According to LAK, the lead tin titanium oxide Pb2SnTiO6 (R3m) (remark: doubtful: it includes the strain energy of another functional's geometry) has an E_form of -2.17 eV/atom. According to PBE+D3(BJ), the calcium carbide Ca2C (R-3m) (cell parameters taken from Ca2N) has a near-Fermi-level density of states (DOS, window half-width ≈ 0.2 eV) of 1.425 states/eV per atom and a mean Fermi speed of 1.514 10⁵ m/s. At the SevenNet-0 (machine-learned potential) level, ZrSiC2 (Cm) shows an E_form of -0.13 eV/atom. According to PW91, ZrTa2C2Si (P-3m1) has a near-Fermi-level density of states (DOS, window half-width ≈ 0.2 eV) of 0.598 states/eV per atom. According to PBE+D3, AuNaTe4 (P2/c) (remark: doubtful: the gap is so narrow that the bands may be inverted) has a harmonic mean of the directional hole effective masses of 0.310 m_0. At the vdW-DF level, the yttrium nickel phosphide YNi2P2 (I4/mmm) shows a computed E_gap of 0.00 eV. At the r2SCAN level, ScNi2 (Fd-3m) shows a volume of 13.4 Å3/atom. Experiment gives it a volume of 13.72 Å³/atom (diffraction). At the PBE level, the copper cadmium zinc oxide CuCdZn2O4 (Pm) shows a volume of 13.3 Å3/atom. According to PBE, ordered Si0.5Sn0.5 (P63mc) has a relative energy E_rel (reference: P-3m1 structure) of -38.84 meV atom⁻¹. According to LDA, GeZnO2 (P3m1) (cell parameters taken from CdZnO2) has a harmonic mean of the directional hole effective masses of 1.202 m_0. At the MS2 level, the lithium niobium selenide Li2NbSe2 (Fmm2) shows a near-Fermi-level density of states (DOS, window half-width ≈ 0.4 eV) of 0.638 states/eV per atom. According to PBEsol, the barium titanium oxide Ba4Ti3O10 (Cmce) (uniaxial [010] strain of -2.25%) has a volume of 13.5 Å3/atom.